First-principles data

[r²SCAN] Nb9TiBa4O18 (space group P4/mmm, no. 123): shear modulus = 117 GPa, modulus of elasticity = 292 GPa
[r²SCAN] Sn2FeLa6 (space group P-62m, no. 189): shear modulus = 26 GPa, modulus of elasticity = 66 GPa
[r²SCAN] Chevrel-phase Mo6YS8: shear modulus = 47 GPa, modulus of elasticity = 120 GPa
[r²SCAN] Au5Rb (space group P6/mmm, no. 191): shear modulus = 28 GPa, modulus of elasticity = 76 GPa
[r²SCAN] PrBO3 (praseodymium borate) (space group Pnma, no. 62): shear modulus = 57 GPa, modulus of elasticity = 147 GPa
[r²SCAN+rVV10] La2ZnSb4 (space group P-4m2): shear modulus = 33 GPa, modulus of elasticity = 84 GPa
[r²SCAN] Fe2Ni3 (space group C2/m): shear modulus = 74 GPa, modulus of elasticity = 197 GPa
[r²SCAN] Sc5GeSe5 (space group C2/m, no. 12): shear modulus = 50 GPa, modulus of elasticity = 123 GPa
[r²SCAN+rVV10] HfAg2Ba2Se5 (space group C2/m, no. 12): shear modulus = 25 GPa, modulus of elasticity = 66 GPa
[r²SCAN] TaMgN2 (space group I41/amd, no. 141): shear modulus = 192.1 GPa, modulus of elasticity = 464 GPa
[r²SCAN] La5B4N9 (space group Pbcm, no. 57): shear modulus = 68 GPa, modulus of elasticity = 173 GPa
[r²SCAN] Al2MgCa4Si3O14 (space group P1, no. 1): shear modulus = 46 GPa, modulus of elasticity = 121 GPa
[r²SCAN] FeCo3Al2 (space group P4/mmm): shear modulus = 124 GPa, modulus of elasticity = 306 GPa
[r²SCAN] Sc4O4TeS2 (space group Amm2, no. 38): shear modulus = 47 GPa, modulus of elasticity = 124 GPa
[r²SCAN+U+rVV10] Ni2Sr3O5 (space group Immm, no. 71): shear modulus = 79 GPa, modulus of elasticity = 196 GPa
[r²SCAN+rVV10] Ti2LiS4 (space group C2/m, no. 12): shear modulus = 39 GPa, modulus of elasticity = 94 GPa
[r²SCAN+rVV10] Ga3PSe3 (space group Pmn21, no. 31): shear modulus = 30 GPa, modulus of elasticity = 75 GPa
[r²SCAN+U] cubic VSrO3: shear modulus = 103 GPa, modulus of elasticity = 263 GPa [experiment: shear modulus 90 GPa, Young's modulus 224 GPa]
[r²SCAN] Zn9AgMn2 (space group P4/mmm, no. 123): shear modulus = 45 GPa, modulus of elasticity = 118 GPa
[r²SCAN] La2MgFeO6 (space group C2/m): shear modulus = 71 GPa, modulus of elasticity = 185 GPa
[GGA-PBEsol] NiScBC (space group P4/nmm, no. 129): shear modulus = 104 GPa, modulus of elasticity = 263 GPa
[r²SCAN+rVV10] zinc rhodium oxide spinel: shear modulus = 61 GPa, modulus of elasticity = 167 GPa
[r²SCAN+rVV10] PtNa2S3 (space group C2/m, no. 12): shear modulus = 30 GPa, modulus of elasticity = 78 GPa
[r²SCAN] Ga4SnSb2Te (space group I-4): shear modulus = 30 GPa, modulus of elasticity = 75 GPa